Calculated properties

Compound; Symmetry; Case; Method; Cell volume per atom [Å3/atom]; expt.
Sc₅InN₆; No. 12; -; WC; 11.5; -
Fe₇Co; No. 10; uniaxial strain ε = -1% along [010]; MACE-MPA-0 (machine-learned potential); 11.8; -
Ru₅Rh; No. 12; -; DFT (PBEsol); 13.4; -
LiNbO3-type TiFeO₃; -; biaxial ε∥ = -1%, (0001) plane; MACE-MPA-0 (machine-learned potential); 11.0; unstrained TiFeO3 (R-3): volume = 10.53 Å³/atom (diffraction)
Ba₂SnPbO₆; No. 123; biaxial ε∥ = -3%, (100) plane; DFT (PBEsol); 14.2; -
VW₃MoC₄N; No. 8; uniaxial strain ε = +1.5% along [100]; DFT (r2SCAN); 10.2; -
YCuOS; No. 25; -; MACE-MPA-0 (machine-learned potential); 17.2; -
TeMoO₆; No. 127; at a pressure of 15 GPa; DFT (r2SCAN); 11.8; -